face-centered cubic Pb by DFT-r2SCAN => total magnetic moment per atom 0.00 Bohr magnetons per atom
monoclinic lithium barium rhenium nitride (LiBa₂ReN₄) (P2₁/m) by DD-r²SCANH with spin-orbit coupling => calculated band-gap energy 3.43 eV
orthorhombic indium rhodium molybdenum oxide (In₁₁RhMo₁₂O₄₈) (Cmmm) by r²SCAN+U => shear modulus of elasticity 90 GPa, Young's modulus E 236 GPa
monoclinic lead bismuth vanadium oxide (PbBiVO₅) (C2/m) by DFT-r2SCAN => hole polaron level depth (ε_pol − E_VBM) 1.37 eV, EST (hole) 0.33 eV
pyrargyrite (Ag3SbS3) (R3c) by DFT-r2SCAN => B0 30 GPa
monoclinic BaN₆ (P2₁/m) by DFT-r2SCAN => cell volume per atom 16.2 Å^3/atom
tetragonal ordered AgMg₂Ga₀.₁₂₅Al₀.₈₇₅Te₄ (I-42m) by HSEsol => total magnetic moment per atom 0.00 Bohr magnetons per atom
InSb2Se (P4/mmm), (201) surface by DFT-PBEsol => surface energy σ 0.36 J/m²
tetragonal potassium rhodium germanide (KRh₂Ge₂) (I4/mmm), helium interstitial by DFT-r2SCAN => binding energy (BE) of one additional He atom -0.88 eV, change in cell volume induced by one extra helium atom 19.7 Å^3
orthorhombic intermetallic Pd₅Sn₃ (Cmmm) by DFT-r2SCAN => E_f -0.46 eV atom⁻¹
monoclinic scandium tantalum carbide (Sc₅TaC₄) (C2/m) by r²SCAN+rVV10 => total magnetic moment per atom 0.00 Bohr magnetons per atom
NbIrTe5 (Cmcm) by r²SCAN+rVV10 => sliding energy barrier 3.34 meV/Å², interlayer slip barrier (harder-to-shear interface if there are two) 3.34 meV/Å²
orthorhombic cesium tin oxide (Cs₂Sn₂O₃) (Pnma) by r²SCAN+rVV10 => cell volume per atom 26.2 Å^3/atom [experiment: volume = 26.63 Å³/atom (diffraction)]
chalcopyrite MgSiAs2 (I-42d) by DD-r²SCANH with spin-orbit coupling => calculated band-gap energy 1.96 eV [experiment: band gap = 1.83 eV]
tetragonal neodymium copper silicide (NdCu₄Si₂) (P4₂/mnm) by DFT-r2SCAN => shear modulus of elasticity 35 GPa, Young's modulus E 96 GPa
orthorhombic InNbTe₂O₈ (Pca2₁) by r²SCAN+rVV10 => cell volume per atom 13.1 Å^3/atom [experiment: volume = 13.19 Å³/atom (298 K, diffraction)]
hexagonal ordered Zr₀.₂₅Ti₀.₇₅ (P6₃/mmc), (30-31) face by DFT-PBEsol => surface energy σ 2.00 J/m²
orthorhombic intermetallic PrPd₂Cu₃ (Imm2), (112) face by DFT-r2SCAN => surface energy σ 1.44 J/m²
cubic ordered ZnTe₀.₈₇₅Se₀.₁₂₅ (F-43m) by DFT-HSE06 => Nv*K* for holes (HSE06) 2.0, smallest eigenvalue of the HSE06 hole effective mass tensor 0.47 m₀, HSE06 hole effective mass along the heaviest direction 0.47 m₀, smallest HSE06 direct gap between the top two valence bands near the band edge 0.00 eV, assured hole complexity factor calculated with the HSE06 hybrid functional 2.0, assured m*_DOS,h (HSE06) 0.74 m₀
tetragonal thorium silicide (Th₃Si₂) (P4/mbm), (100) face by DFT-r2SCAN => surface energy σ 1.52 J/m²
orthorhombic ordered GaSb₀.₂₅P₀.₇₅ (Amm2) by derived from HSE06, and from the study of doping limits (r²SCAN+rVV10, against HSE06's band edges) => doping-limit window width 2.27 eV
hexagonal gadolinium nickel boride (Gd₃Ni₇B₂) (P6₃/mmc) by DFT-r2SCAN (remark: the magnetic order is undecided) => total magnetic moment per atom 0.60 Bohr magnetons per atom [experiment: saturation moment per atom = 1.74 μB (4.2 K, at 7 T)]
tetragonal Ba₄Sb₂O (I4mm) by the study of doping limits (r²SCAN, against HSE06's band edges) => p-type doping limit above the VBM -0.39 eV, n-type doping limit below the conduction band minimum -0.67 eV
triclinic zinc manganese tantalum oxide (Zn₃Mn₂Ta₄O₁₆) (P1) by DFT-r2SCAN => volumetric mass density 7.44 g/cm^3, decomposition energy ΔEd (compound minus competing phases) 56 meV per atom, cohesive energy Ec 6.04 eV atom⁻¹